Calculations on the (110) facet of CsCl-type RhGa with DFT-r2SCAN yield an E<sub>vac</sub> − E<sub>F</sub> of 4.93 eV.
With DFT-r2SCAN, we obtain for BiTi<sub>8</sub>O<sub>7</sub> (space group Cmmm, No. 65) a bulk modulus B of 165 GPa.
Calculations on RhAs2 (space group P21/c) with DFT-r2SCAN yield a D<sub>calc</sub> of 8.01 g/cm3, an energy relative to competing phases of -64 meV per atom and an atomisation energy per atom of 4.29 eV per atom. Measurements on it find a density of 8.15 g/cm³ (CoSb2 type, X-ray density, X-ray diffraction).
With DFT-r2SCAN, we obtain for PdRhO<sub>2</sub> (space group R-3m, No. 166) a phonon MFP at 50% of cumulative κ<sub>L</sub> at room temperature from the Boltzmann transport equation with r2SCAN of 155.4 nm and a Γ<sub>4ph</sub>/Γ<sub>total</sub> of heat-carrying phonons at room temperature (r2SCAN, BTE) of 12.7 %.
Calculations on Ca3Ni4As4 (space group Immm) with r²SCAN, for the best-conducting or the mean polarisation (remark: above a zero of ε1 at 0.81 eV that is too damped to count) yield an energy of the first plasmon for the polarisation of highest conductivity or averaged over polarisations of 16.16 eV.
With DFT-r2SCAN, we obtain for Ba2LuTaO6 (space group Fm-3m) a magnetization M of 0.00 μB per atom.
Calculations on Nd2BC (space group C2/m) with rev-vdW-DF2 yield a cell volume per atom of 21.2 A^3/atom.
Calculations on orthorhombic ZnSnN<sub>2</sub> (space group Pna2<sub>1</sub>, No. 33) with Boltzmann equation in the hybrid HSE06 yield a wave-like tunneling fraction of κ<sub>L</sub> at room temperature from the Boltzmann transport equation with HSE06 of 0.55 %, a κ<sub>L</sub>,max/κ<sub>L</sub>,min at room temperature (HSE06, BTE) of 1.08, a κ<sub>L</sub> along the lowest-κ direction at room temperature (HSE06, BTE) of 44.26 W/m·K, a mean relative phonon linewidth at room temperature (BTE, HSE06) of 0.43 %, an average lattice thermal conductivity at room temperature from the Boltzmann transport equation (HSE06) of 45.94 W/m·K and a directionally averaged HSE06 κ<sub>L</sub> at room temperature with 20 nm grains of 7.45 W/m·K.
Calculations on CdZrN<sub>2</sub> (space group P3m1, No. 156) with DFT-HSE06 yield a calculated energy gap of 2.37 eV.
With r²SCAN+rVV10, we obtain for La<sub>4</sub>Zn<sub>2</sub>O (space group I4/mmm, No. 139) a heat of formation of -1.05 eV per atom.
With DFT-r2SCAN, we obtain for Ba<sub>2</sub>LaBiO<sub>6</sub> (space group C2/m, No. 12) a D<sub>calc</sub> of 7.00 g/cm3, an energy relative to competing phases of -65 meV per atom and an atomisation energy per atom of 5.33 eV per atom.
With r²SCAN+rVV10, we obtain for ZnSnAsP (space group Cc) (temperature: 300) a lattice thermal conductivity along [001] at room temperature obtained by solving the BTE with r2SCAN force constants of 23.64 W/m·K. Experiment gives ZnSnAsP (alloy, I-42d) a thermal conductivity of 2.3 W/(m K) (300 K, flash thermal diffusivity).
With the Boltzmann equation for a metal (r²SCAN, scaled by Ziman's formula, with PBEsol's spin-orbit correction), we obtain for Hf<sub>2</sub>NbC<sub>3</sub> (space group P-3m1, No. 164) a phonon-limited resistivity at 77 K from the Ziman formula (r2SCAN, including any spin-orbit correction) of 2.92 μΩ cm.
With DFT-r2SCAN, we obtain for LiTa<sub>3</sub>B<sub>8</sub> (space group P6/mmm, No. 191) a magnetization M of 0.00 μB per atom.
With PBEsol, from the optical spectrum, we obtain for In3Te2Se2 (space group C2/m) (wavelength: 633, thickness: 10) an intraband plasma frequency of 3.51 eV.
Calculations on Cu2Ga2Se3S (space group C2) with DD-RSH-CAM with spin-orbit coupling yield a calculated DD-RSH-CAM minimum direct gap minus fundamental gap of 0.00 eV.
With r²SCAN, Reuss's bound at 300 K, we obtain for Lu2S3 (space group R-3c) a r2SCAN Reuss-averaged bulk modulus at room temperature of 79.8 GPa.
Calculations on Sc2ZrO5 (space group Cmc21) with DFT-HSE06 yield a lattice thermal conductivity along the a axis at room temperature from the Boltzmann transport equation with HSE06 of 13.86 W/m·K, a bb component of the lattice thermal conductivity tensor at room temperature (BTE with HSE06 force constants) of 10.71 W/m·K, a lattice thermal conductivity along the c axis at room temperature (BTE, HSE06) of 14.58 W/m·K, a phonon mean-free-path at a normalised accumulated thermal conductivity of 0.5 at room temperature (Peierls–Boltzmann equation, HSE06) of 81.0 nm, an orientation-averaged phonon thermal conductivity at room temperature excluding phonon-isotope scattering (BTE with the HSE06 hybrid functional) of 13.12 W/m·K and a 4-phonon scattering normalised by total scattering for heat-transporting modes at room temperature (phonon Boltzmann equation, HSE06 hybrid DFT) of 5.8 %.
Calculations on a (1 0 0)-oriented Sb2OSeS surface (space group C2/m, #12) with r²SCAN+rVV10 yield a surface energy γ of 0.21 J m⁻².
Calculations on Rb<sub>2</sub>Mn<sub>3</sub>Br<sub>8</sub> (space group R-3m, No. 166) with r²SCAN+U+rVV10 yield a shear modulus of elasticity of 9 GPa and an elastic modulus of 23 GPa.
Calculations on Sc2TiO5 (space group Cmc21) with BSE on r²SCAN yield a X-ray linear dichroism (XLD) at the oxygen K edge of 2.65 Mb and a BSE depth of the lowest-energy O K-edge XAS peak below the CBM of 2.1 eV.
Calculations on Ga<sub>4</sub>GeAs<sub>2</sub>Te (space group I-42m, No. 121) (temperature: 300, mass of: Te, mass: 77.2) with Boltzmann equation in r²SCAN+rVV10, with Te's mass set to 77.2 yield a relative coherence contribution to the lattice thermal conductivity at room temperature (BTE, r2SCAN, one element's mass changed) of 0.84 %, a relative weight of four-phonon processes in the scattering of heat-conducting phonons at room temperature after changing the mass of one atomic species (r2SCAN Boltzmann transport) of 10.0 %, a phonon MFP at 50% κ<sub>L</sub> accumulation at room temperature from the r2SCAN BTE with the atomic mass of one element modified of 152.9 nm, a lattice thermal conductivity along the a axis at room temperature from the Boltzmann transport equation in r2SCAN with the atomic mass of one element changed of 19.66 W/m·K, a b-direction κ<sub>ph</sub> at room temperature from the Peierls–Boltzmann equation at the r²SCAN level, with one element assigned a different atomic mass of 19.66 W/m·K and a κ<sub>L</sub> along c at room temperature (r2SCAN BTE, mass of one atomic species changed) of 17.81 W/m·K.
With r²SCANh, we obtain for Na<sub>2</sub>OsO<sub>4</sub> (space group P-62m, No. 189) a heat of formation of -1.49 eV per atom.
Calculations on Rb2GeP2 (space group Ibam) with G0W0 with the Bethe-Salpeter equation (from r²SCAN) yield a lowest direct excitonic transition energy from G₀W₀ and the Bethe–Salpeter equation of 2.09 eV and a calculated E<sub>b</sub> of the optical-gap exciton of 0.60 eV.
With DFT-r2SCAN, we obtain for Sc<sub>2</sub>Si (space group Pnma, No. 62) a cell volume per atom of 20.4 A^3/atom.
With r²SCAN+D4, we obtain for Cd(OH)Cl (space group P-3m1, No. 164) a lowest zone-centre optical mode frequency of 34 cm^-1, a wavenumber of the highest vibrational mode at the Brillouin zone center with TO–LO splitting of 3765 cm^-1 and an out-of-plane ε<sub>0</sub> of 4.15.
With DFT-r2SCAN, we obtain for CuMnO<sub>2</sub> (space group C2/m, No. 12) a magnetization M of 0.00 μB per atom.
With isotropic Eliashberg theory in r²SCAN, we obtain for YTa<sub>2</sub>Al<sub>4</sub> (space group I4/mmm, No. 139) an isotropic Eliashberg T<sub>c</sub> (r2SCAN) of 0.0 K.
With AMSET (on r²SCAN's bands), we obtain for BiIn<sub>3</sub>S<sub>6</sub> (space group P2<sub>1</sub>/m, No. 11) an electron mobility (μ<sub>e</sub>) in the PD of 8.2 cm²/Vs and a hole mobility in the photodiode of 2.7 cm²/Vs.
Calculations on Sr<sub>3</sub>PrMn<sub>2</sub>O<sub>8</sub> (space group Amm2, No. 38) with DFT-r2SCAN yield a D<sub>calc</sub> of 5.82 g/cm3, an energy relative to competing phases of -14 meV per atom and a Fermi-level density of states of 0.06 per eV per atom.
Calculations on Rb<sub>3</sub>Se<sub>5</sub> (space group P1, No. 1) with r²SCAN with the gap of HSE06, with independent particles yield a k<sub>film</sub>(365 nm) of 0.72 and a Re(ñ) of the film at 365 nm of 2.12.
With DFT-r2SCAN, we obtain for the (110) facet of BaZn<sub>2</sub>Sn<sub>2</sub> (space group P4/nmm, No. 129) an E<sub>vac</sub> − E<sub>F</sub> of 3.57 eV.